With PBE, we obtain for TiRu$_{3}$Al$_{6}$ (#38) ((010) in-plane biaxial strain of +2%, no out-of-plane cell relaxation) a near-Fermi-level density of states (DOS, window half-width ≈ 0.2 eV) of 0.436 states/eV per atom. In experiments on unstrained Te (P3121), the band gap is 0.33 eV (0 K). Calculations on trigonal Te (#152) (uniaxial [11$\bar{2}$0] strain of +2%, laterally clamped) with PBE+D3 yield a computed lowest direct bandgap of 0.176 eV. As measured, NaAlSi (P4/nmm) has a volume of 21.03 Å³/atom (diffraction). Calculations on NaAlSi (#129) with r2SCAN yield a volume per atom of 20.6 Å³ per atom. With PET-MAD-S 1.6 (machine-learned potential), we obtain for NaCuClI (#123) a G$_{H}$ of 15.01 GPa, a VRH-averaged elastic modulus E of 39.44 GPa, an elastic constant C$_{11}$ of 85.68 GPa, an elastic constant C$_{12}$ of 37.74 GPa, an elastic constant C$_{13}$ of 15.97 GPa and an elastic constant C$_{33}$ of 40.08 GPa. Calculations on LaLuAl$_{2}$O$_{6}$ (#123) (P = 6 GPa) with PBE0@PBE yield a computed E$_{gap}$ of 5.67 eV. Calculations on ordered GeTe$_{0.5}$Se$_{0.5}$ (#160) (-3% (0001) biaxial strain) with PBEsol yield an ε$_{zz}$ (z normal to the (0001) plane) of 3.222 %. With PBEsol, we obtain for ordered Hf$_{0.25}$Zr$_{0.25}$Ti$_{0.5}$O$_{2}$ (#12) (+1% (100) biaxial strain) a volume per atom of 11.5 Å³ per atom. With PBEsol, we obtain for Fe5Pt2Ni4Ag (Pmm2) a d$_{max}$ from Ni to its first coordination shell of 2.604 angstrom.